Calculated properties

MgZn3S4 (Pm-3m), pressurized to 5 GPa
functional: DFT (LDA)
remark: doubtful
average DOS within approximately ±0.2 eV of the Fermi level: 0.106 states/eV per atom

trigonal potassium fluorogermanate
functional: DFT (LDA)
remark: doubtful
hole effective mass mh* harmonically averaged over directions: 4.731 m_e

LaMn2Ag3 (P6/mmm)
functional: WC
average DOS within approximately ±0.2 eV of the Fermi level: 0.817 states/eV per atom
spin polarisation of the electronic states near the Fermi level: -41.68 %
maximum local spin moment: 3.452 Bohr magnetons

CoFe (Cmm2), (010) plane strained biaxially by +4.5%
functional: DFT-PBEsol
electronic DOS g(EF): 1.114 states/eV per atom
spin polarisation of the electronic states near the Fermi level: -62.68 %
maximum local spin moment: 2.564 Bohr magnetons
mean in-plane normal stress in the tension-positive convention: 14.47 GPa
experiment: unstrained CoFe (Pm-3m): ordered moment 2.9 μB (for Fe, ordered alloy, neutron diffraction and magnetometer)

magnesium orthogermanate (P-3m1)
functional: MACE-MPA-0 (machine-learned potential)
lowest zone-centre optic mode frequency (negative when imaginary): 122.0 cm⁻¹

CsCdClI2 (Pmmm)
functional: PET-OMat-S (machine-learned potential)
G_Hill: 8.13 GPa
modulus of elasticity (Hill average): 21.24 GPa
ν_VRH: 0.306
polycrystalline longitudinal sound velocity: 2.535 km/s
polycrystalline transverse sound velocity: 1.341 km/s
ΘD (elastic): 131.3 K

Ge3Si (C2/m), (100) plane strained biaxially by +0.8%
functional: DFT-PBEsol
energy difference ΔE with respect to the unstrained lattice: 1.553 meV atom⁻¹
mean in-plane normal stress in the tension-positive convention: 1.395 GPa

GeWO5 (Amm2)
functional: LAK
remark: doubtful: it includes the strain energy of another functional's geometry
E_form: -1.91 eV/atom

CoAl4 (I4/mmm)
functional: PET-OMat-S (machine-learned potential)
volume: 14.5 Å3/atom

Ta5Hf3C8 (R-3m)
functional: MACE-MPA-0 (machine-learned potential)
E_form: -0.84 eV/atom

InNbC2 (P63mc)
functional: RPBE
remark: without LO-TO splitting
highest optical phonon frequency at Γ: 802 cm⁻¹

zinc blende indium(III) phosphide
functional: DFT-PBEsol
remark: without LO-TO splitting
highest optical phonon frequency at Γ: 295 cm⁻¹
experiment: highest zone-centre phonon 304 cm⁻¹ (at room temperature, by Raman scattering, on a single crystal)

KLaSiS4 (P21/m), (001) plane strained biaxially by +2.4%
functional: DFT-PBEsol
CBM effective mass: 1.40 m_e

ZrTe2I2, freestanding sheet
functional: DFT-PBEsol
E_form: -0.84 eV/atom

Co3Pd2Ni3 (Pm), (001) plane strained biaxially by +1%
functional: EAM (force field)
energy difference ΔE with respect to the unstrained lattice: 2.201 meV atom⁻¹
mean in-plane normal stress in the tension-positive convention: 2.823 GPa

Pb2ZrHfO6 (Fm-3m)
functional: SevenNet-0 (machine-learned potential)
E_form: -2.50 eV/atom